Computed values

AlBN2 in P3m1, (11-20) surface, 7.1 Å film by DFT (PBEsol) -> calculated minimum direct energy gap 2.133 eV
SnGeSi4 in Cm, no. 8 by PET-OMAD-S (machine-learned potential) -> E_f 0.06 eV atom⁻¹
Nb3AlCN3 in Pmm2, no. 25, P dopant on a C site (P_C), 1 of 4 replaced by SevenNet-l3i5 (machine-learned potential) -> substitutional energy 0.55 eV
In4P3As in P1 by HSE06 hybrid DFT -> calculated widest band gap in the vicinity of the Fermi level 1.201 eV, calculated occupied-unoccupied gap 1.201 eV
Ge3Si in Imm2, (010) surface, 13.1 Å film, hydrogen-capped by r2SCAN meta-GGA -> slab thickness between the outermost non-H nuclei 10.55 Å, shortest distance between non-H atoms 2.370 Å
Y2AlN3 in R3, no. 146, neutral vacancy on the Al sublattice (V_Al) (site 2 of 2), 24-atom supercell by rSCAN -> calculated widest band gap in the vicinity of the Fermi level 3.236 eV, calculated occupied-unoccupied gap 0.000 eV
Ni2TlS2, (101) film, roughly 7 angstroms thick by WC -> calculated band gap Eg 0.00 eV
ZnSe (zinc selenide), (1 1 0) surface plane, 8.0 Å thick layer by HSE06@PBE -> calculated band gap Eg 2.87 eV; vs experiment: bulk ZnSe (F-43m): band gap = 2.69 eV (bulk, UV-Vis absorption)
Hf2Zr2N3 in R3m, (11-20) surface, 6.4 Å film by r2SCAN meta-GGA -> work function Φ 3.43 eV
SnCSi10 in C222, no. 21 by LAK (remark: doubtful: it includes the strain energy of another functional's geometry) -> E_f 0.19 eV atom⁻¹
Zn5S4Se in Cm by Stillinger-Weber (force field) -> bulk modulus 82 GPa
Sc2InN3 in P-3m1, no. 164 by r2SCAN meta-GGA -> a-axis length 3.232 Å, cell length c 15.64 Å
NbNiAl2 in I-4m2, no. 119, (1 0 0) surface plane, 5.7 Å thick layer by DFT (PBE) -> surface energy γ 1.88 J m-2
ZnO (zinc oxide) by DFT (PBE) -> atomic volume 12.3 Å3/atom; vs experiment: volume = 11.90 Å³/atom (293 K, diffraction)
Th4AsP3Te4 in I-42m by SevenNet-l3i5 (machine-learned potential) -> ΘD (elastic) 180.2 K
ordered In0.25Al0.75As0.25P0.25Sb0.5 in Pmm2, no. 25, S dopant on an As site (S_As), 1 of 4 replaced by PBE+D3 (remark: doubtful: it includes the strain energy of another functional's geometry) -> substitutional energy 0.16 eV
FeNiGeSi in P21, (100) surface, 9.1 Å film by DFT (PBE) (remark: doubtful) -> work function Φ 4.49 eV
hexagonal close-packed sodium, (0001) surface plane, 6.2 Å thick layer by r2SCAN+D3(BJ) -> surface energy γ 0.26 J m-2; vs experiment: Na (bcc, Im-3m): mean surface energy = 0.273 J/m² (polycrystal, ultrasonic measurement)
B2 cesium bromide by PET-OMAD-S+D3(BJ) (machine-learned potential) -> atomic volume 35.5 Å3/atom
Rb2MnHgF6 in Fm-3m by DFT (PBE) -> magnetic moment 0.30 μB/atom
NaCl-type lutetium bismuthide, (0 0 1) surface plane, 9.3 Å thick layer by DFT (PBEsol) (remark: doubtful: it includes the strain energy of another functional's geometry) -> surface energy γ 0.62 J m-2
ordered PbS0.5Se0.5 in R-3m, no. 166, Sb dopant on a Se site (Sb_Se), 1 of 7 replaced by optB88-vdW (remark: doubtful) -> substitutional energy 1.85 eV
rhombohedral Al4C3 in R-3m, (11-20) surface, 6.6 Å film by B3LYP -> calculated minimum direct energy gap 2.964 eV
Fe3Ga, (111) film, about 8 Å thick by DFT (PBE) -> a-axis length 5.180 Å, mean NN distance 2.523 Å, height difference Δz between the highest and lowest atoms 6.806 Å